| crystal | symmetry | case | measured | functional | volume [Å³ per atom] |
|---|---|---|---|---|---|
| CdZn3Te4 | Pm | - | - | HSEsol | 29.4 |
| orthorhombic rubidium magnesium iron fluoride (RbMgFeF6) | Ima2 | - | - | r²SCAN+U | 15.3 |
| monoclinic Cs2Sb4O7 | C2 | - | - | r²SCAN | 25.5 |
| monoclinic lithium titanium vanadium oxide (LiTi2V2O6) | C2/m | - | - | HSE06 | 9.9 |
| monoclinic strontium oxide (SrO) | Pm | - | SrO (Fm-3m): volume 17.19 Å³/atom (298 K, diffraction) | r²SCAN | 19.4 |
| Na5BaSb3 | P4/mmm | - | - | r²SCAN+rVV10 | 29.5 |
| tetragonal magnesium zirconium nickel antimonide (MgZrNi2Sb2) | P-4m2 | - | - | PBE | 19.1 |
| rhombohedral Ni4Sn3Sb3As6 | R3 | no spin | - | r²SCAN | 20.8 |
| tetragonal CoCu2Be2 intermetallic | I4/mmm | - | - | r²SCAN | 9.5 |
| rhombohedral cobalt hafnium fluoride (CoHfF6) | R-3 | - | - | r²SCAN+U | 14.8 |
| hexagonal Hf6NiGa2 intermetallic | P-62m | - | - | r²SCAN | 19.2 |
| MgZnC | F-43m | - | - | r²SCAN | 12.1 |
| Mg3AlN3 | R3m | - | - | r²SCAN | 11.8 |
| Zr8FeIr3 | C222 | - | - | r²SCAN | 20.1 |
| Ag2RuVO6 | R-3 | - | - | r²SCAN+U | 12.3 |
| tetragonal manganese iron fluoride (MnFeF4) | I41md | - | - | r²SCAN+rVV10 | 12.4 |
| rhombohedral Ca3TeO6 | R-3 | - | - | r²SCAN | 14.1 |
| hexagonal calcium neptunium fluoride (CaNpF6) | P-6m2 | - | - | r²SCAN | 12.3 |
| Na4NbS2F3 | P3m1 | - | - | HSE06+D3 | 13.9 |
| cubic silver nickel fluoride (AgNiF3) | Pm-3m | - | - | PBE+U | 13.1 |
| orthorhombic copper zinc manganese oxide (CuZnMnO4) | Imma | - | - | r²SCAN+U | 10.3 |
| BaGaCl5 | P4/nbm | - | - | PBE | 32.7 |
| SrBe(CN2)2 | I-42d | - | - | r²SCAN | 12.2 |
| orthorhombic sodium lithium chromium fluoride (Na4Li6Cr5F24) | Fddd | - | - | r²SCAN+U | 11.7 |